Simulation summary

Q: What does DFT-PBE give for the (110) facet of gray tin (Sn) (4.7 Å film, hydrogen-capped)?
A: The nucleus-to-nucleus film thickness excluding hydrogen atoms is 2.234 Å and the shortest distance between non-H atoms is 2.829 Å.

Task: estimate the DFT-PBE result for a neutral H interstitial in LiBeAs (P4/nmm) (48-atom cell) (remark: doubtful).
Answer: total spin magnetic moment of the cell 0.327 μB and maximum site-projected spin moment 0.027 μB

Q: What does DFT-PBE give for Sb(Se) in FeSe (P4/nmm) (25% Sb) (remark: doubtful: the cells may be in different spin or electronic states, so their differences needn't come from the stated change)?
A: The D(E) averaged from about 0.4 eV below to about 0.4 eV above EF is 0.944 states/eV per atom, the spin polarization near the Fermi level is -30.09 %, the total spin magnetic moment of the cell is 3.255 μB and the maximum site-projected spin moment is 0.890 μB.

Task: estimate the DFT-PBEsol result for Vac(O)⁰ (site 2 of 2) in WO₃ (Cmmm) (under +0.75% of biaxial strain in the (110) plane, 32-atom cell, W-rich) (remark: doubtful).
Answer: ΔEf -0.15 eV

Q: What does DFT-PBE give for Sc₂InN₃ (P4/mmm)?
A: The calculated band gap is 0.28 eV.

Q: What does PET-MAD-S 1.6 (machine-learned potential) give for Ca₄Te₃Se (Pm3̄m)?
A: The bulk modulus K is 42 GPa.

Task: estimate the DFT-PBEsol result for MgScPtSi (P63mc).
Answer: heat of formation -0.77 eV atom⁻¹

Q: What does DFT-r2SCAN give for Li₂GeO₃ (Cmc2₁) (remark: doubtful: it includes the strain energy of another functional's geometry)?
A: The heat of formation is -2.09 eV atom⁻¹.

Q: What does DFT-r2SCAN give for Cd(In) in InGaSbAs (R3m) (1 in 7) (remark: doubtful)?
A: The substitution energy is 0.50 eV.

Task: estimate the PBE0 result for CdZnO₂ (Cm) (under +3% of biaxial strain in the (10-10) plane (on the ordered crystal's own axes)).
Answer: calculated largest spacing between adjacent energy levels near the Fermi level 1.831 eV and calculated HOMO-LUMO energy gap ΔEHL 1.831 eV

Q: What does DFT-PBEsol give for CaAl₂Si₂ (P3̄m1)?
A: The D(E) averaged from about 0.2 eV below to about 0.2 eV above EF is 0.144 states/eV per atom.

Task: estimate the DFT-PBE result for LiNbS₃ (R3c).
Answer: volume 19.6 Å³ per atom

Q: What does DFT-PBEsol give for the (110) facet of SrPdCdGa₂ (P4/nmm) (8.8 Å film)?
A: The mean distance to the closest neighbouring atom is 2.681 Å, the separation of the film's two opposite outermost atomic planes is 7.561 Å and the shortest interatomic contact is 2.405 Å.

Q: What does DFT-PBEsol give for Te(Zr)⁰ in WC-type ZrTe (36-atom cell, Te-rich)?
A: The ΔEf is 2.11 eV.

Q: What does DFT (LDA) give for the (001) surface of rock-salt AgCl (Fm-3m) (16.3 Å film)?
A: The calculated band gap is 0.71 eV.
In the lab, bulk AgCl (Fm-3m) shows a band gap of 3.25 eV.

Task: estimate the rev-vdW-DF2 result for CrTaTe₄ (Pmn2₁).
Answer: volume 26.6 Å³ per atom

Task: estimate the DFT (LDA) result for As(Se) in Mg₄TeSe₃ (P4̄3m) (1 in 12).
Answer: total spin magnetic moment of the cell 1 μB and maximum site-projected spin moment 0.470 μB

Q: What does DFT-PBE give for Pt(Co) in fluorite-type CoSi₂ (Fm3̄m) (1 in 8)?
A: The D(E) averaged from about 0.4 eV below to about 0.4 eV above EF is 0.299 states/eV per atom.

Q: What does DFT-PBEsol give for the (112̄0) facet of L11 NiCu (6.2 Å film)?
A: The surface energy per unit area is 2.36 J/m^2.

Task: estimate the DFT (LDA) result for In₂AlAs₃ (P3m1) (remark: doubtful: it includes the strain energy of another functional's geometry).
Answer: heat of formation -0.25 eV atom⁻¹

Q: What does DFT (LDA) give for the (101̄0) facet of SnGe (P6₃mc) (7.5 Å film, hydrogen-capped) (remark: doubtful: it includes the strain energy of another functional's geometry)?
A: The excess energy per unit surface area vs. the bulk and free H₂ molecules is 0.333 J/m^2.

Task: estimate the DFT-PBE result for the (110) facet of α-Fe (9.8 Å film).
Answer: D(E) averaged from about 0.2 eV below to about 0.2 eV above EF 1.128 states/eV per atom, spin polarization near the Fermi level 22.66 % and maximum site-projected spin moment 2.441 μB

Q: What does DFT (LDA) give for Ni(Zn) (site 1 of 2) in MgZn₂O₃ (P3m1) (25% Ni)?
A: The length of lattice vector a is 3.176 Å, the lattice constant c is 7.738 Å, the avg. dopant–NN distance (4 neighbors) is 1.921 Å and the relative variation of the volume per atom is -1.561 %.

Q: What does MACE-MPA-0 (machine-learned potential) give for the (0001) facet of Re₂Cr (P3̄m1) (13.1 Å film)?
A: The surface energy per unit area is 2.26 J/m^2.